| Compound | Symmetry | Functional | Remark | Volume [Å³ per atom] | lab value |
|---|---|---|---|---|---|
| Mn2ZnAl | P4/mmm | SevenNet-l3i5 (machine-learned potential) | doubtful: it relaxed to a cell whose proportions differ from the given one's by over 8% | 13 | - |
| carborundum (SiC) | Imm2 | revPBE | - | 11 | SiC (24-layer polytype, R3m): volume 10.37 Å³/atom (diffraction) |